DFT results

intermetallic Ti8Fe6IrRh [I4/mmm, No. 139]; GGA-PBEsol; density of states within about 0.4 eV of the Fermi energy 0.764 states/eV per atom; spin polarisation near the Fermi level 17.79 %; Hill-averaged shear modulus G_H 79.50 GPa; Young's modulus (Voigt–Reuss–Hill average) 211.8 GPa; ω_max(Γ) of the simulation cell 368.2 cm^-1; max. atomic spin moment m_s 0.372 μB
TaSi7C8 [Cm], neutral Si vacancy (site 6 of 7), 32-atom cell; MS0; density of states within about 0.4 eV of the Fermi energy 0.155 states/eV per atom
4H-zinc sulfide [P6₃mc], zinc-site boron (site 2 of 2), 1 of 16 replaced; HSE (remark: doubtful); calculated largest eigenvalue gap in the neighborhood of the Fermi level 2.455 eV; net spin magnetic moment per cell 0.500 μB; max. atomic spin moment m_s 0.083 μB [experimental value: undoped ZnS (4H, P63mc): band gap 3.85 eV]
ordered MoSe0.5Te1.5 [Cm, No. 8], 2D sheet, 3 layers; rSCAN (remark: doubtful); ionization energy 5.35 eV
Y2NiF8 (yttrium nickel fluoride) [C2/m, No. 12], (1 1 0) surface, 11.0 Å film; HSE; ionization energy 7.81 eV
trirutile nickel tantalate; r²SCAN; max. atomic spin moment m_s 1.689 μB [experimental value: ordered moment 1.6 μB (for Ni, 1.5 K, neutron powder diffraction)]
Na8Mo2N4S3O [P1, No. 1]; PET-MAD-S 1.6 (machine-learned potential); cell volume per atom 19.1 Å³/atom
L12 lanthanum tristannide, Sn_{i} (q = 0) defect, 32-atom cell; DFT-LDA; density of states within about 0.4 eV of the Fermi energy 0.478 states/eV per atom